r²SCAN+D3 run on beta-GaS finished: ε∞ = 5.85; vs experiment: electronic permittivity 6.54 (beta, hexagonal layered, single crystal, in the basal plane, 300 K, refractive index dispersion from transmission and reflection)
hybrid DFT (HSE06) run on monoclinic Cs3Nb2AsSe11 [Cc] finished: volume per atom = 34 Å3/atom; vs experiment: volume 31.08 Å³/atom (diffraction)
r²SCAN with independent particles and HSE06's gap, where absorption reaches 1 per μm run on monoclinic LaVI5O16 [P2_1/c], r²SCAN-relaxed geometry finished: calculated optical bandgap = 3.69 eV
B3LYP run on BaGa2Ge2O8 [P21/c] (remark: of the electrons alone, at long wavelengths) finished: real part of the refractive index = 1.66, birefringence magnitude = 0.0225
BEEF-vdW run on half-Heusler GdPdBi finished: B0 = 67 GPa
r²SCAN+D3 run on orthorhombic RbTiO(PO4) [Pna2_1] finished: elastic stiffness c33 = 177 GPa, elastic stiffness c44 = 58.6 GPa, elastic stiffness c66 = 48.6 GPa
rev-vdW-DF2 run on monoclinic KEuGeS4 [P2_1] finished: unit cell dimension a = 6.663 angstrom, b = 6.508 angstrom, unit cell dimension c = 8.640 angstrom, beta = 107.89 deg
DFT (LDA) run on scheelite ZrGeO4 finished: volume per atom = 10 Å3/atom; vs experiment: volume 10.41 Å³/atom (diffraction)